PBEsol run on body-centered cubic Pd finished: volume = 15 Å³/atom; vs experimental value: Pd (Fm-3m): volume 14.75 Å³/atom (diffraction)
r2SCAN run on SiO2 (Ima2), (100) in-plane biaxial strain of +2.25% finished: volume = 18 Å³/atom; vs experimental value: unstrained SiO2 (P3121): volume 12.62 Å³/atom (diffraction)
CHGNet 0.3.0 (machine-learned potential) run on FePt2Ni (Cmmm), (001) in-plane biaxial strain of +1% finished: volume = 14 Å³/atom
r2SCAN run on Au2CuSn3 (R-3c), at a pressure of 3 GPa finished: volume = 21 Å³/atom
CHGNet 0.3.0 (machine-learned potential) run on Be12Ta (I4/mmm), (100) in-plane biaxial strain of +3% finished: volume = 9 Å³/atom
SevenNet-l3i5+D3(BJ) (machine-learned potential) run on Ca2TiSiO6 (P4/mmm), +1% uniaxial deformation along [110] finished: volume = 10 Å³/atom; vs experimental value: unstrained Ca2TiSiO6 (Fm-3m): volume 10.17 Å³/atom (diffraction)
PBE run on AuGaS2 (C2/m) finished: volume = 18 Å³/atom
SCAN run on HfSiO4 (Cmmm) finished: volume = 10 Å³/atom; vs experimental value: HfSiO4 (I41/amd): volume 10.73 Å³/atom (diffraction)
LDA run on Li2CO3 (C2/m) finished: volume = 8 Å³/atom; vs experimental value: Li2CO3 (C2/c): volume 9.88 Å³/atom (diffraction)
optB88-vdW run on TaReSe4 (P-6m2) finished: volume = 22 Å³/atom
PET-OMAD-S (machine-learned potential) run on ordered ZnS0.5Te0.5 (R3m), (0001) in-plane biaxial strain of -0.8% finished: volume = 23 Å³/atom
PBEsol run on Ni3Sb (P6_3/mmc), (0001) in-plane biaxial strain of +0.5% finished: volume = 12 Å³/atom; vs experimental value: unstrained Ni3Sb (Pmmn): volume 13.02 Å³/atom (diffraction)
MACE-MPA-0 (machine-learned potential) run on AuAgIn3 (C2) finished: volume = 24 Å³/atom
PET-OMat-S+D3(BJ) (machine-learned potential) run on Cd2STe (P3m1) finished: volume = 30 Å³/atom
PBE run on CrMn3O8 (C2/m) finished: volume = 9 Å³/atom
r2SCAN run on NaBi3 (Pm-3m) finished: volume = 30 Å³/atom
SevenNet-l3i5 (machine-learned potential) run on CaZn5O6 (P-4m2) finished: volume = 13 Å³/atom
PBE run on Mo2Co (Fm-3m), at 2.5 GPa (remark: not the ground state) finished: volume = 16 Å³/atom
PBE run on InB2N3 (Cmc2_1), (100) in-plane biaxial strain of +1.5% finished: volume = 9 Å³/atom
MACE-MPA-0 (machine-learned potential) run on AgIn3 (Immm) (remark: doubtful: it relaxed to a cell whose proportions differ from the given one's by over 8%) finished: volume = 25 Å³/atom
r2SCAN+rVV10 run on Pb2HfTiO6 (Pmm2) finished: volume = 13 Å³/atom
rev-vdW-DF2 run on h-BN (P63/mmc), -1.5% biaxial strain in the (0001) plane finished: volume = 9 Å³/atom; vs experimental value: unstrained BN (P63/mmc): volume 9.04 Å³/atom (diffraction)
PET-MAD-S 1.6 (machine-learned potential) run on Cu2S (I4_1/amd), (001) in-plane biaxial strain of +0.75% finished: volume = 15 Å³/atom; vs experimental value: unstrained Cu2S (P43212): volume 15.02 Å³/atom (diffraction)
r2SCAN run on MnTe (Fm-3m) (remark: not the ground state) finished: volume = 25 Å³/atom; vs experimental value: MnTe (P63/mmc): volume 25.20 Å³/atom (diffraction)